Simulation summary

Formula  Symmetry  Case  Theory  Remark  Result  lab value
YAgO2  R-3m  -  DFT-r2SCAN  -  density 5.761 g/cm³; mean distance to the nearest neighbour 2.112 Å; lattice constant a 3.503 Å; lattice constant c 18.61 Å; mean distance from the Y site to its 6 nearest neighbours 2.276 Å  -
Bi2Se3  C2/m  at 3 GPa  r2SCAN+D3(BJ)  -  volume 26 Å³ per atom  Bi2Se3 (R-3m) at ambient pressure: volume = 28.38 Å³/atom (diffraction)
Ti2ZrMoS8  P2/m  -  rVV10  -  net moment 0.1 μB per atom  -
cesium bismuth chloride (CsBiCl6)  R-3m, rhombohedral  -  PET-MAD-S 1.6 (machine-learned potential)  -  volume 35 Å³ per atom  -
barium iridium oxide (Ba2IrO4)  I4/mmm, tetragonal  under biaxial strain of -1% in the (001) plane  rev-vdW-DF2  -  density of states within about 0.2 eV of the Fermi level 0.528 states/eV per atom; energy relative to the unstrained cell 2.808 meV/atom; mean in-plane stress, positive in tension -3.145 GPa  -
TaSe2  R-3m  on the lattice of TaS2  BEEF-vdW  -  density of states within about 0.2 eV of the Fermi level 0.497 states/eV per atom  -
Mg4Pd3In  P4/mmm  -  rSCAN  doubtful: it includes the strain energy of another functional's geometry  energy of formation -0.6 eV per atom  -
YTiNO2  I212121, orthorhombic  -  DFT-r2SCAN  -  hole mass (harmonic mean over directions) 0.910 m_e  -